Within r2SCAN meta-GGA, VMg₇ (space group Fm3̄m) (remark: not the ground state) is found to have a net magnetization of 0.39 Bohr magnetons per atom. Zr3NbO8 (space group R-3m) was studied in SevenNet-0 (machine-learned potential), where its G_Hill equals 87.84 GPa, its modulus of elasticity (Hill average) equals 232.3 GPa, its elastic tensor component C11 equals 328.3 GPa, its elastic tensor component C12 equals 142.6 GPa, its elastic tensor component C13 equals 179.2 GPa and its elastic tensor component C33 equals 299.7 GPa. rhombohedral Al₄C₃ (space group R3̄m) (+3.6% equibiaxial strain in (112̄0), other strain components zero) was studied in DFT (PBE), where its hole conductivity effective mass (directional harmonic mean) equals 0.628 m₀, its total energy per atom referenced to zero strain equals 33.77 meV atom⁻¹ and its direction-averaged in-plane stress σip (positive for tension) equals 11.96 GPa. NiPtCoFe (space group Pmmm) was studied in DFT (PBEsol), where its volume equals 11.9 Å³/atom. Ta3V3B8 (space group Cm) (-1.2% biaxial strain in the (001) plane) was studied in DFT (PBEsol), where its volume equals 9.2 Å³/atom. Sr2ScRuO6 (space group R-3) (on the lattice of Sr2LaRuO6) was studied in DFT (PBE), where its net magnetization equals 0.30 Bohr magnetons per atom. Within DFT (PBEsol), Sc4Ga3N7 (space group Cm) (on the lattice of Sc4In3N7) is found to have an average nearest-neighbor distance ⟨dNN⟩ of 2.127 Å and an average nearest-neighbor distance at the 6-coordinate Ga site of 2.272 Å. Within DFT (PBE), PdFe₄ (space group R3̄m) is found to have a theoretical energy band gap of 0.00 eV. Ca2Mg2OF6 (space group Pmmn) (+2% biaxial strain in the (001) plane) was studied in DFT (PBEsol), where its volume equals 12.7 Å³/atom. NbSeTe (space group P6̄m2) (P6̄m2 ordering, 5% unlike pairs) was studied in PBE+D3(BJ), where its ρ equals 7.109 g cm⁻³, its average nearest-neighbor distance ⟨dNN⟩ equals 2.675 Å, its cell length a equals 3.523 Å and its c equals 26.04 Å. ordered Ga₀.₅Al₀.₅P (space group P3m1) (2 GPa) was studied in DFT (PBE), where its change in cell volume equals -2.354 %. SbFeNi₂O₆ (space group R3) was studied in DFT (PBE) (remark: doubtful), where its mean density of states in a window of roughly ±0.2 eV centred on EF equals 0.241 states/eV per atom and its spin polarization near the Fermi level equals -99.26 %. Within DFT-LDA, CrPdOSe (space group Pm) (+3% uniaxial strain along [100], other dimensions held) is found to have a mean density of states in a window of roughly ±0.4 eV centred on EF of 0.677 states/eV per atom, a maximum site-projected spin moment of 2.056 μB, a total energy per atom referenced to zero strain of 5.404 meV atom⁻¹ and a uniaxial stress σ (positive in tension) of 4.312 GPa. fluorite ThO₂ was studied in r2SCAN meta-GGA, where its volume equals 14.6 Å³/atom. Measurements on it find a volume of 14.63 Å³/atom (diffraction). A 2D slab of Mo₂WNbS₅Se₃ (in-plane strain: -2%, biaxial) was studied in PET-OMAD-S (machine-learned potential), where its total energy per atom referenced to zero strain equals 10.91 meV atom⁻¹ and its average in-plane stress (tensile positive) equals -2.993 N/m. A 2D slab of PbSe was studied in HSE03, where its electron affinity equals 3.04 eV. Within DFT (PBE), monoclinic CoSb2 (space group P21/c) (-0.5% uniaxial strain along [100]) is found to have a distance from Co to its farthest first-shell neighbor of 2.608 Å and an average transverse strain of 0.135 %. Within HSE03, CuMgO₂ (space group R3̄m) is found to have a net magnetization of 0.25 Bohr magnetons per atom. half-Heusler HfCoBi (space group F-43m) was studied in MACE-MPA-0 (machine-learned potential), where its bulk modulus B0 equals 139 GPa. Within HSE03, V₃WO₈ (space group Cmmm) is found to have a net magnetization of 0.42 Bohr magnetons per atom. ordered Nb₀.₅Ta₀.₅Si (space group P4/mmm) was studied in r2SCAN meta-GGA, where its elastic tensor component C13 equals 50.82 GPa, its elastic tensor component C33 equals 383.8 GPa, its elastic tensor component C44 equals 39.45 GPa, its isotropic Poisson ratio (VRH) equals 0.303, its aggregate compressional wave velocity VP equals 5.668 km/s and its transverse sound velocity vt of the polycrystalline aggregate equals 3.011 km/s. SiO2 (space group P6222) (+1% uniaxial strain along [0001]) was studied in r2SCAN meta-GGA (remark: doubtful), where its hole conductivity effective mass (directional harmonic mean) equals 2.615 m₀. Within PET-MAD-S 1.6 (machine-learned potential), Cu₃PSb (space group Pmm2) (remark: doubtful: it relaxed to a cell whose proportions differ from the given one's by over 8%) is found to have a volume of 17.2 Å³/atom. MoV₃Ti₂N₆ (space group P3m1) was studied in vdW-DF-cx, where its mean density of states in a window of roughly ±0.4 eV centred on EF equals 0.666 states/eV per atom. Within DFT (PBE), Sn₂Y₃Ca₃ (space group Pmmm) (in the unit cell of Ca₃La₃Sn₂) is found to have a mean density of states in a window of roughly ±0.2 eV centred on EF of 1.090 states/eV per atom. Within PET-OMat-S (machine-learned potential), Fe6PtCo (space group P4/mmm) is found to have a volume of 12.3 Å³/atom. Within PBE0@PBE, AlGaIn₂S₆ (space group P6̄m2) (4 GPa) is found to have a theoretical energy band gap of 2.31 eV. Within rev-vdW-DF2, GeBi₄Te₇ (space group P3̄m1) (3 GPa) is found to have a me* of 0.10 m₀. Measurements on GeBi4Te7 (P-3m1) find an electron mass of 0.27 m_e (conductivity mass, strongly degenerate n-type, reflectivity). Within DFT (PBEsol), Bi2O2Te (space group I4/mmm) is found to have a volume of 19.9 Å³/atom. ordered Si₀.₅Ge₀.₅ (space group R3̄m) was studied in DFT-LDA, where its lowest optical phonon frequency at Γ (imaginary shown as negative) equals 81.74 1/cm. Within DFT (PBEsol), CuAu-ordered In₀.₅Ga₀.₅P is found to have a ρ of 4.521 g cm⁻³, an average nearest-neighbor distance ⟨dNN⟩ of 2.417 Å, a cell length a of 3.989 Å, a c of 5.689 Å and an average nearest-neighbor distance at the 4-coordinate P site of 2.452 Å. FeNb₄S₈ (space group F4̄3m) was studied in DFT (PBEsol), where its enthalpy of formation equals -0.99 eV atom⁻¹.